HfTiVN3 in P3m1, +1.6% biaxial strain in the (11-20) plane by r²SCAN (remark: doubtful) => average DOS within approximately ±0.2 eV of the Fermi level 0.499 states/eV per atom, strain energy 8.598 meV/atom, average in-plane normal stress (+ tensile, − compressive) 8.513 GPa
Mn$_{2}$P$_{2}$O$_{7}$ in P2$_{1}$/c, monoclinic, under biaxial strain of +1.6% in the (001) plane by MACE-MPA-0 (machine-learned potential) (remark: not the ground state) => volume 12.1 A^3/atom [lab value: unstrained Mn2P2O7 (C2/m): volume = 11.45 Å³/atom (diffraction)]
AgSn$_{3}$ in Pm$\bar{3}$m, cubic by GGA-PBE => a 4.670 Å, theoretical density 7.566 g/cc, avg. NN distance r$_{NN}$ 3.302 Å, minimum first-shell coordination distance d$_{min}$ of Sn 3.302 Å, longest center-to-vertex distance in the Sn coordination polyhedron 3.302 Å
VO$_{2}$, sheet by GGA-PBEsol => lowest q = 0 optical phonon frequency ν$_{opt}$ (minus sign if imaginary) 300.9 cm-1
kesterite Cu$_{2}$ZnSnSe$_{4}$ in I$\bar{4}$, tetragonal, -0.75% uniaxial deformation along [001] by GGA-PBEsol => computed band gap 0.00 eV [lab value: unstrained Cu2ZnSnSe4 (tetragonal (kesterite or stannite), I-4): band gap = 0.95 eV (300 K, spectroscopic ellipsometry)]
FeSe in F-43m by rev-vdW-DF2 (remark: not the ground state; doubtful) => total-energy difference E − E_P4/nmm 319.2 meV/atom
ZrPtSi in F$\bar{4}$3m, cubic by GGA-PBE => lowest q = 0 optical phonon frequency ν$_{opt}$ (minus sign if imaginary) 205.1 cm-1
BaYAg2O5 in P4/mmm by GGA-PBE => theoretical density 6.489 g/cc, avg. NN distance r$_{NN}$ 2.234 Å, a 4.104 Å, lattice parameter c 7.929 Å, mean distance between the silver site and the 5 closest atoms 2.116 Å
TiN by optB88-vdW => E$_{form}$ -2.19 eV atom⁻¹ [lab value: formation enthalpy = -338 kJ/mol (rock-salt (B1), 293 K)]
β-Ag$_{3}$VO$_{4}$ by PET-MAD-S 1.6 (machine-learned potential) => volume 15.2 A^3/atom [lab value: Ag3VO4 (C2/c): volume = 14.58 Å³/atom (100 K, diffraction)]
Ba2ZrSnO6 in P4/mmm by GGA-PBEsol => theoretical density 6.682 g/cc, avg. NN distance r$_{NN}$ 2.244 Å, a 4.175 Å, lattice parameter c 8.279 Å, mean distance between the zirconium site and the 6 closest atoms 2.087 Å
Cd$_{3}$HgSe$_{2}$Te$_{2}$ in Pmm2, orthorhombic, under biaxial strain of -3% in the (001) plane by Stillinger-Weber (force field) => volume 29.8 A^3/atom
CrCTe in Pmn2$_{1}$, orthorhombic, under biaxial strain of +2% in the (010) plane by GGA-PBE => average DOS within approximately ±0.2 eV of the Fermi level 0.316 states/eV per atom, spin polarization around the Fermi energy 72.45 %, maximum local spin moment 2.353 μ_B, strain energy 8.991 meV/atom, average in-plane normal stress (+ tensile, − compressive) 4.715 GPa
CaMn$_{3}$Al$_{9}$ in C2/m, monoclinic by GGA-PBE => a 5.065 Å, lattice constant b 12.76 Å, lattice parameter c 6.760 Å, β angle of the conventional unit cell 111.2 °
W$_{2}$MoO$_{9}$ in Cmmm, orthorhombic, shear strain of +2.25% between the [001] and [010] directions by GGA-PBEsol (remark: doubtful: the gap is so narrow that the bands may be inverted) => hole conductivity effective mass (directional harmonic mean) 1.848 m₀
WTa$_{3}$Se$_{2}$Te$_{6}$ in P3m1, trigonal by rev-vdW-DF2 (remark: doubtful) => average DOS within approximately ±0.4 eV of the Fermi level 0.602 states/eV per atom
ZrGeO$_{4}$ in Cmmm, orthorhombic by GGA-PBEsol => E$_{form}$ -2.56 eV atom⁻¹
Ga$_{2}$AlBN$_{4}$ in P3m1, trigonal, external pressure of 8 GPa by GW (G0W0@PBE) => computed band gap 4.71 eV
B11 TiAg, +1.5% biaxial strain in (001), no Poisson relaxation by GGA-PBE (remark: doubtful) => mean carrier speed at the Fermi energy 2.703 10⁵ m/s
HfTa$_{2}$ in Fd$\bar{3}$m, cubic by WC => average DOS within approximately ±0.2 eV of the Fermi level 2.053 states/eV per atom
AlGa3P4 in P-43m, +1.5% biaxial strain in the (001) plane by GGA-PBEsol (remark: without LO-TO splitting) => highest optical phonon frequency at Γ 422 cm-1
KCo$_{2}$Se$_{2}$ in I4/mmm, tetragonal by GGA-PBEsol => product of resistivity and electron mean free path, averaged over directions 16.29 10⁻¹⁶ Ω m², basal-plane ρλ 12.51 10⁻¹⁶ Ω m², ρλ along the c-axis 41.20 10⁻¹⁶ Ω m²
CdI$_{2}$, sheet by GGA-PBEsol => E$_{vac}$ − E$_{VBM}$ 6.28 eV
Cu$_{2}$CoSnS$_{4}$ in Fmm2, orthorhombic, +2% uniaxial deformation along [001] by GGA-PBE => volume 20.2 A^3/atom [lab value: unstrained Cu2CoSnS4 (I-42m): volume = 19.63 Å³/atom (diffraction)]
low cristobalite (SiO$_{2}$), +2% uniaxial deformation along [110] by HSE06@PBE => computed band gap 7.35 eV [lab value: unstrained SiO2 (amorphous, fused silica): band gap = 9.0 eV (298 K)]
rock-salt CaTe in Fm-3m, at 0.5 GPa by r2SCAN+D4 (remark: without LO-TO splitting) => highest optical phonon frequency at Γ 166 cm-1
rhombohedral BaTiO3 in R3m, +2.4% biaxial strain in the (0001) plane, other dimensions held by GGA-PBE => electron effective mass m* 2.35 m₀ [lab value: unstrained BaTiO3 (P4mm): electron mass = 6.5 m_e]
GeSiC$_{2}$ in P$\bar{6}$m2, hexagonal by PBE+D3(BJ) => computed band gap 0.28 eV
PbSi3C4 in P3m1 by GGA-PBEsol => electron effective mass m* 0.34 m₀
Ti4MoCN4 in Imm2, +1.5% uniaxial strain along [010] by GGA-PBE => average DOS within approximately ±0.2 eV of the Fermi level 0.479 states/eV per atom, strain energy 3.829 meV/atom, longitudinal stress in uniaxial tension (+) or compression (−) 7.668 GPa
In3AlN4 in Cmmm by PW91 => computed band gap 0.30 eV
Mo$_{6}$GaAs in Pm$\bar{3}$, cubic, under biaxial strain of +2% in the (001) plane by GGA-PBE (remark: doubtful) => average DOS within approximately ±0.2 eV of the Fermi level 0.496 states/eV per atom